Computed values

Q: What does PBE give for the (010) face of orthorhombic Cu₂GeSe₃ (11.9-Å-thick slab) (remark: doubtful)?
A: The electronic density of states near the Fermi level (within about 0.2 eV) is 0.155 states/eV per atom.

Task: estimate the PBEsol result for WCTe in Cmc2₁, No. 36.
Answer: electronic density of states near the Fermi level (within about 0.2 eV) 0.484 states/eV per atom

Experiment gives Co (cubic close-packed (fcc), nanocrystalline, Fm-3m) an ordered moment of 1.8 μB (film, 21.6 nm, for Co, 300 K, SQUID magnetometry).
Q: What does PBE give for Co in Fm3̄m, No. 225?
A: The electronic density of states near the Fermi level (within about 0.2 eV) is 1.191 states/eV per atom, the Fermi-surface average of vF is 3.681 10⁵ m/s, the electron spin polarization in an energy window around EF is -74.42 % and the largest local spin magnetic moment μ_spin is 1.677 μ_B.

Q: What does LDA give for the (112̄0) face of NiCuIn in P3m1, No. 156 (4.2-Å-thick slab)?
A: The electronic density of states near the Fermi level (within about 0.2 eV) is 0.689 states/eV per atom.

Q: What does PBE give for the (001) face of B1 LaSe (18.3-Å-thick slab)?
A: The electronic density of states near the Fermi level (within about 0.2 eV) is 0.629 states/eV per atom.

Task: estimate the r2SCAN result for the (110) surface of B2 WMo in Pm-3m (4.4 Å film).
Answer: electronic density of states near the Fermi level (within about 0.2 eV) 0.966 states/eV per atom

Q: What does PBE give for the (110) surface of W2Cr5 in C2/m (4.0 Å film) (remark: doubtful)?
A: The electronic density of states near the Fermi level (within about 0.2 eV) is 1.137 states/eV per atom.

Q: What does rev-vdW-DF2 give for VO₂(R)?
A: The electronic density of states near the Fermi level (within about 0.2 eV) is 0.530 states/eV per atom, the electron spin polarization in an energy window around EF is 90.98 % and the largest local spin magnetic moment μ_spin is 1.037 μ_B.

Q: What does PBE give for the (110) surface of Hf3TiC2N2 in P4mm (9.1 Å film)?
A: The electronic density of states near the Fermi level (within about 0.2 eV) is 0.177 states/eV per atom.

Task: estimate the r2SCAN result for the (10-10) surface of Zr3Ru3VSi2 in P-62m (11.5 Å film).
Answer: electronic density of states near the Fermi level (within about 0.2 eV) 0.777 states/eV per atom

Task: estimate the PBE result for a (0001) film of Pb (about 12 Å thick) (remark: doubtful).
Answer: electronic density of states near the Fermi level (within about 0.2 eV) 0.607 states/eV per atom

Q: What does PBE give for the (001) surface of tetragonal WSi2 in I4/mmm (11.7 Å film)?
A: The electronic density of states near the Fermi level (within about 0.2 eV) is 0.489 states/eV per atom.

Task: estimate the r2SCAN result for the (110) surface of zinc-blende FeN in F-43m (9.0 Å film).
Answer: electronic density of states near the Fermi level (within about 0.2 eV) 0.594 states/eV per atom

Q: What does r2SCAN give for the (101̄1) face of Ti₃O₂ in R3̄c, No. 167 (4.2-Å-thick slab)?
A: The electronic density of states near the Fermi level (within about 0.2 eV) is 0.668 states/eV per atom.

Q: What does PBE give for the (112̄0) face of SnSi₃C₂Ge₂ in P3m1, No. 156 (5.5-Å-thick slab)?
A: The electronic density of states near the Fermi level (within about 0.2 eV) is 0.456 states/eV per atom.

Q: What does LDA give for the (111) face of CeB₆ in Pm3̄m, No. 221 (7.1-Å-thick slab) (remark: doubtful)?
A: The electronic density of states near the Fermi level (within about 0.2 eV) is 0.729 states/eV per atom and the electron spin polarization in an energy window around EF is 52.75 %.

Q: What does PBE give for epsilon-Ag3Sn in Pmmn?
A: The electronic density of states near the Fermi level (within about 0.2 eV) is 0.273 states/eV per atom.

Task: estimate the r2SCAN result for the (110) face of Nb₂WMo₂ in C2/m, No. 12 (8.5-Å-thick slab).
Answer: electronic density of states near the Fermi level (within about 0.2 eV) 0.763 states/eV per atom

Q: What does PBEsol give for the (100) face of Si₃C₂Ge in I4̄m2, No. 119 (4.9-Å-thick slab)?
A: The electronic density of states near the Fermi level (within about 0.2 eV) is 0.308 states/eV per atom.

Q: What does RPBE give for the (110) face of Mn₂CdSi in P4/mmm, No. 123 (5.8-Å-thick slab)?
A: The electronic density of states near the Fermi level (within about 0.2 eV) is 0.832 states/eV per atom, the electron spin polarization in an energy window around EF is -30.29 % and the largest local spin magnetic moment μ_spin is 3.072 μ_B.

Task: estimate the revPBE result for a (112̄0)-cut slab of AgCd (around 8 angstroms thick, outermost silver swapped out for copper) (remark: doubtful).
Answer: electronic density of states near the Fermi level (within about 0.2 eV) 0.509 states/eV per atom

Task: estimate the LDA result for TiMo2 in Fmmm.
Answer: electronic density of states near the Fermi level (within about 0.2 eV) 1.051 states/eV per atom and Fermi-surface average of vF 4.531 10⁵ m/s

Q: What does PBEsol give for the (001) face of C54 TiSi₂ in Fddd, No. 70 (10.6-Å-thick slab)?
A: The electronic density of states near the Fermi level (within about 0.2 eV) is 0.582 states/eV per atom.

Task: estimate the PBE result for the (112̄0) face of ZrNbN₂ in P6̄m2, No. 187 (7.7-Å-thick slab).
Answer: electronic density of states near the Fermi level (within about 0.2 eV) 0.660 states/eV per atom

Q: What does PBEsol give for the (112̄0) face of L11 PtCo (4.1-Å-thick slab)?
A: The electronic density of states near the Fermi level (within about 0.2 eV) is 1.630 states/eV per atom, the electron spin polarization in an energy window around EF is -69.79 % and the largest local spin magnetic moment μ_spin is 2.050 μ_B.

Q: What does PBEsol give for the (101̄0) face of AuCuSn₂ in P3̄m1, No. 164 (3.7-Å-thick slab)?
A: The electronic density of states near the Fermi level (within about 0.2 eV) is 0.562 states/eV per atom.

Q: What does r2SCAN+rVV10 give for the (010) surface of Ru2PtNi in C2/m (5.4 Å film)?
A: The electronic density of states near the Fermi level (within about 0.2 eV) is 1.739 states/eV per atom.

Q: What does PBE give for the (010) face of TaNbC₂ in R3̄m, No. 166 (4.7-Å-thick slab)?
A: The electronic density of states near the Fermi level (within about 0.2 eV) is 0.570 states/eV per atom.

Q: What does r2SCAN give for W₅Mo₂ in Fmmm, No. 69?
A: The electronic density of states near the Fermi level (within about 0.2 eV) is 0.441 states/eV per atom.

Task: estimate the PBEsol result for PdNi₄ in R3̄m, No. 166.
Answer: electronic density of states near the Fermi level (within about 0.2 eV) 1.629 states/eV per atom, electron spin polarization in an energy window around EF -76.87 % and largest local spin magnetic moment μ_spin 0.716 μ_B

Q: What does PBEsol give for the (100) face of C16 Al₂Cu (12.0-Å-thick slab)?
A: The electronic density of states near the Fermi level (within about 0.2 eV) is 0.378 states/eV per atom.

Q: What does PBEsol give for the (010) face of ReSb₄ in P1̄, No. 2 (6.5-Å-thick slab)?
A: The electronic density of states near the Fermi level (within about 0.2 eV) is 0.551 states/eV per atom.